{"compound": "trigonal Ac3As4Ba2", "space_group": "P-3m1", "method": "DFT (r2SCAN)", "enthalpy of formation [eV/atom]": -1.55}
{"compound": "monoclinic dimercury dichloride (HgCl)", "space_group": "C2/c", "method": "r²SCAN+rVV10", "ρ_calc [g/cm^3]": 7.33, "E_compound − E_competing phases [meV per atom]": 39, "E_coh per atom [eV/atom]": 1.73, "lab value": "Hg2Cl2 (I4/mmm): density 7.15 g/cm³ (298 K), cohesive energy 631.21 kJ/mol (enthalpy of atomisation at 298 K)"}
{"compound": "wolframite-type ferric niobate", "method": "DFT (PBE)", "ρ_calc [g/cm^3]": 5.28, "E_compound − E_competing phases [meV per atom]": 47, "E_coh per atom [eV/atom]": 6.11}
{"compound": "orthorhombic dilithium peroxide (LiO)", "space_group": "Pnnm", "method": "a learned potential, on a structure that the potential relaxed and DFT didn't", "mean atomic volume of the structure optimised with a machine-learned potential and not with DFT [Å3/atom]": 8.79, "MLIP formation energy (MLIP-relaxed structure, no DFT relaxation) [eV/atom]": -1.616, "MLIP energy above competing phases (MLIP-relaxed structure, no DFT relaxation) [meV per atom]": 28, "lab value": "Li2O2 (P63/mmc): formation enthalpy -634.3 kJ/mol (298.15 K); LiO (P63/mmc): volume 8.37 Å³/atom (diffraction)"}